## YbAgGe (No. 189)
vdW-DF-cx results
Yb spin magnetic moment m_s: 0.00 μB
experiment: ordered moment 1.62 μB (for Yb, neutron diffraction)

## delafossite CuInO2 (R-3m)
r2SCAN+D3 results
a-axis length: 3.292 angstrom
c lattice constant: 17.301 angstrom
experiment: a = 3.29, c = 17.39 Å (3-layer polytype, powder)

## CeRu2Si2 (No. 139)
revTPSS results
remark: in its own antiferromagnetic order
total magnetic moment per atom: 0.00 μB per atom

## YNiSi3 (No. 65)
r2SCAN results
a-axis length: 3.925 angstrom
lattice parameter b: 20.932 angstrom
c lattice constant: 3.955 angstrom
experiment: a = 3.93, b = 21.021, c = 3.96 Å (single crystal, single-crystal X-ray diffraction, on the paper's own axes)

## AsI3 (No. 148)
r2SCAN+rVV10 results
cohesive energy: 2.05 eV per atom
experiment: cohesive energy 1.76 eV per atom (heats of formation)

## Gd3Ga5O12 (Ia-3d)
optB86b-vdW results
Gd spin magnetic moment m_s: 6.83 μB

## D023 HfAl3 (No. 139)
r2SCAN0 results
atomic volume: 16.8 Å^3/atom

## Bi4Ge3O12 (I-43d)
AM05 results
theoretical smallest valence-to-conduction band separation at the same k-point: 3.67 eV
experiment: band gap 4.1 eV (eulytite, 298 K, approximate)

## γ-CsPbI3 (Pnma), on the r2SCAN+rVV10 structure
mTASK results
theoretical band-gap energy: 3.02 eV

## cristobalite-like BPO4
rev-vdW-DF2 results
theoretical band-gap energy: 7.28 eV

## olivine Cd2GeO4
vdW-DF3-opt2 results
ΔH_f: -1.50 eV per atom

## FeB-type ThSi
revPBE results
atomic volume: 24.6 Å^3/atom
experiment: volume 24.08 Å³/atom (diffraction)

## Zr2InC MAX phase
rev-vdW-DF2 results
atomic volume: 18.2 Å^3/atom

## chalcopyrite-type ZnGeP2
BLYP results
ε_inf: 13.2
experiment: electronic permittivity 10.07 (chalcopyrite)

## scheelite-type NaIO4
r2SCAN results
theoretical band-gap energy: 2.66 eV

## NbMn2 Laves phase
vdW-DF-cx results
a-axis length: 4.761 angstrom
c lattice constant: 7.820 angstrom
experiment: a = 4.89, c = 8 Å (C14, powder, second phase present, XRD Rietveld)